Calculated properties

According to DFT-r2SCAN, rhombohedral Sc2FeRu3 (R-3m, #166) has a B0 of 178 GPa.

According to DFT-r2SCAN, orthorhombic Pd6Pt2Sb (Immm, #71) has a mean Bader basin volume V_Bader of Pd of 15.5 Å3, a mean Bader basin volume V_Bader of Pt of 17.6 Å3 and a mean Bader basin volume V_Bader of Sb of 16.2 Å3.

At the DFT-HSE06 level, monoclinic LaSbS3 (P21/c, #14) shows a calculated min. direct gap of 2.51 eV, a calculated Eg (with SOC) of 2.24 eV and a calculated min. direct gap (incl. SOC) of 2.48 eV.

At the DFT-r2SCAN level, rhombohedral Sr2PdCu6Si (R-3m, #166) shows a mean Bader basin volume V_Bader of Sr of 20.5 Å3, a mean Bader basin volume V_Bader of Pd of 25.5 Å3, a mean Bader basin volume V_Bader of Cu of 16.9 Å3 and a mean Bader basin volume V_Bader of Si of 17.5 Å3.

At the r²SCAN+rVV10 level, triclinic C15H13ClN4O2 (P-1, #2) shows a distance to the convex hull of 257 meV/atom, an E_coh of 5.06 eV per atom and a density of 1.46 g/cc.

According to DFT-r2SCAN, trigonal Ba2Ni3CuSi2 (P3m1, #156) has an occupation n_5p per Ba atom of 6.0, a barium 5p band centre (filled states only, Fermi level at zero) of -13.94 eV, an occupation n_3d per Ni atom of 9.0, a nickel 3d band centre (filled states only, Fermi level at zero) of -1.87 eV, an occupation n_3d per Cu atom of 9.7 and a copper 3d band centre (filled states only, Fermi level at zero) of -3.54 eV.

At the DFT-r2SCAN level, monoclinic Ca4ErO(BO3)3 (Cm, #8) shows a ΔHf of -3.25 eV per atom.

At the DFT-r2SCAN level, tetragonal Pt5CuSi (P4/mmm, #123) shows a D(EF) of 0.73 per eV per atom.

According to DFT-r2SCAN, tetragonal ordered Cs0.5Na0.5N2 (I41/amd, #141) has a site-projected magnetic moment of N of 0.12 Bohr magnetons.

According to r²SCAN+rVV10, triclinic C16H28O2S2Si4 (P-1, #2) has a density of states effective mass for electrons of 12 m0, an effective DOS Nc (T = 300 K) of 1.1e+21 per cm³, an energy difference between the first and second conduction bands of 0.07 eV, an effective mass of holes of 10 m0, a density-of-states mass md* for holes of 8.1 m0 and a NV (300 K) of 5.8e+20 per cm³.

At the DFT-r2SCAN level, orthorhombic Mg4AuBi (Pmc21, #26) shows an unscreened Drude plasma frequency ħω_p of 3.73 eV, a smallest eigenvalue of the unscreened plasma frequency tensor of 2.74 eV, a lowest plasmon energy ħω_pl of 12.11 eV, a localized surface plasmon resonance quality factor −ε1/ε2 at 633 nm of 0.01, a solar absorptivity of the opaque material of 38 % and a visible light transmission (VLT) through a 10 nm film of 15 %.

At the r²SCAN shifted to the HSE06 gap level, monoclinic Sr4Ga2O7 (P21/c, #14) shows a direct absorption onset at α = 1 μm⁻¹ of 4.83 eV, a calculated E_onset − Eg of 0.04 eV, a direct absorption onset at α = 10 μm⁻¹ of 5.73 eV, a linear absorption coefficient (direct transitions, 589 nm) of 0.00 per μm and an ideal solar conversion efficiency of a 0.5 micron thick PV cell without phonon-assisted absorption of 0.0 %.

According to r²SCAN+rVV10, triclinic C12H12AgN3O3S (P-1, #2) has a zz component of the Ag electric-field-gradient tensor in its principal axis system of 8.25 ×10²¹ V/m², a ηQ(Ag) of 0.67, a zz component of the S electric-field-gradient tensor in its principal axis system of -23.0 ×10²¹ V/m², a ηQ(S) of 0.62, a modulus of the sulfur nuclear quadrupole coupling e²Qq/h of 38.6 MHz and a highest S NQR frequency of 20.5 MHz.

According to DFT-HSE06, monoclinic nickel gallate (NiGa2O4) (Cm, #8) has a calculated min. direct gap of 3.10 eV. In experiments on NiGa2O4 (alloy, Fd-3m), the band gap is 3.8 eV (film, spectroscopic ellipsometry).

At the DFT-HSE06 level, monoclinic OsOCl4 (P21/c, #14) shows a calculated band-gap energy of 2.35 eV.

According to DFT-r2SCAN, monoclinic CaPtInSn (C2/m, #12) has a stiffness matrix element C11 of 122 GPa, a stiffness matrix element C12 of 46.5 GPa, a stiffness matrix element C13 of 43.1 GPa, a stiffness matrix element C22 of 135 GPa, a stiffness matrix element C23 of 78.4 GPa and a stiffness matrix element C33 of 106 GPa.

At the DFT-r2SCAN level, tetragonal Ta3Mn2Fe (P4/mmm, #123) shows a small-sphere absorption in water over the 400–700 nm range of 7.5 μm²/μm³ and a small-sphere absorption in water over the 700–1350 nm range of 3.0 μm²/μm³.

At the DFT-r2SCAN level, orthorhombic CrCo5 (Amm2, #38) shows a density of 8.84 g/cc.

According to DFT-r2SCAN, tetragonal SrAu4As2 (P42/mnm, #136) has a mean Bader basin volume V_Bader of Sr of 18.5 Å3, a mean Bader basin volume V_Bader of Au of 21.7 Å3 and a mean Bader basin volume V_Bader of As of 19.9 Å3.

According to r²SCAN+rVV10, rhombohedral Ra2NBr (R-3m, #166) has a mh* (ab plane) of 1.4 m0 and a m*h,∥c of 1.7 m0.

At the DFT-r2SCAN level, cubic ScRuPdSn (F-43m, #216) shows a mean Bader basin volume V_Bader of Sc of 10.1 Å3, a mean Bader basin volume V_Bader of Ru of 20.4 Å3, a mean Bader basin volume V_Bader of Pd of 18.9 Å3 and a mean Bader basin volume V_Bader of Sn of 17.8 Å3.

According to DFT-HSE06, BaZnOSe (P3m1) has a calculated band-gap energy of 2.95 eV.

At the DFT-r2SCAN level, cubic Mg3AgAu (Pm-3m, #221) shows an ε1 at 633 nm of -26 and an imaginary relative permittivity (2nk) at 633 nm of 10.

According to r²SCAN+rVV10 shifted to the HSE06 gap, triclinic C13H11NO3S (P-1, #2) has a refractive index n for 589 nm light polarised at 26° to the c axis of 1.72, a real part of the refractive index at 589 nm with the electric field 44° off the a axis of 1.83 and a n (λ = 589 nm, E at 29° to b) of 1.97.

According to r²SCAN+rVV10, monoclinic C4H8Br2CuN2O4 (C2/c, #15) has an occupation n_2p per C atom of 2.5, a VBM-referenced center of mass of the occupied C 2p partial DOS of -5.78 eV, an occupation n_2p per O atom of 4.8, a VBM-referenced center of mass of the occupied O 2p partial DOS of -4.52 eV, an occupation n_4p per Br atom of 5.6 and a VBM-referenced center of mass of the occupied Br 4p partial DOS of -1.26 eV.

According to r²SCAN+rVV10, monoclinic ordered Ba1.5Ca0.5LaTe3 (C2/m, #12) has a shear elastic modulus of 23.2 GPa, a modulus of elasticity in tension of 58.8 GPa, a Poisson ratio (ν) of 0.27, a density of 5.52 g/cc, a bulk modulus B of 42.3 GPa and an elastic anisotropy (universal index) of 2.2.

At the DFT-r2SCAN level, tetragonal Mg5NiPd2In2 (P4/mbm, #127) shows an intraband plasma frequency of 5.35 eV, a vF,rms of 8.19 ×10⁵ m/s, a ρλ of 15.0 ×10⁻¹⁶ Ω m², a minimum plasma frequency of 5.31 eV, an ωp,max of 5.37 eV and a resistivity–mean free path product along the best axis of 14.1 ×10⁻¹⁶ Ω m².

At the r²SCAN+U level, Al2V4O9 (C2/c) shows a density of 4.63 g/cc.

At the DFT-r2SCAN level, monoclinic Gd5As2O10I (C2/m, #12) shows an effective mass of electrons of 2.50 m0.

At the DFT-r2SCAN level, monoclinic La8PtGa2 (C2/m, #12) (remark: metallic, and in good metals electrons carry most of the heat) shows a bulk modulus divided by modulus of rigidity of 2.74, a compressional wave velocity of 2.91 km/s, a S-wave velocity VS of 1.44 km/s, a mean sound velocity vm of 1.62 km/s, a TD of 154 K and a minimum lattice contribution to the thermal conductivity of 0.33 W/(m·K).

At the DFT-r2SCAN level, Ag2Au4In3 (C2/m) shows an interband part of Im ε(ω) at a photon energy of 0.5 eV of 83, an interband part of Im ε(ω) at a photon energy of 0.75 eV of 59, an interband part of Im ε(ω) at a photon energy of 1 eV of 49, an interband part of Im ε(ω) at a photon energy of 1.25 eV of 36, an interband part of Im ε(ω) at a photon energy of 1.5 eV of 29 and an interband part of Im ε(ω) at a photon energy of 2 eV of 21.

According to DFT-r2SCAN, cubic Mg6Co16Si7 (Fm-3m, #225) has a zz component of the Mg electric-field-gradient tensor in its principal axis system of 0.75 ×10²¹ V/m², a ηQ(Mg) of 0.00, a modulus of the magnesium nuclear quadrupole coupling e²Qq/h of 3.59 MHz and a highest Mg NQR frequency of 1.08 MHz.